Simulation summary

Measurements on La2MgTiO6 (P21/c) find a volume of 12.10 Å³/atom (diffraction). We ran DFT (r2SCAN) on La2MgTiO6 (Pmma) and found that its mean atomic volume is 12 Å³/atom.

When CsCuCdTe2 (I-4m2) is calculated with r2SCAN+rVV10, the mean atomic volume is 31 Å³/atom.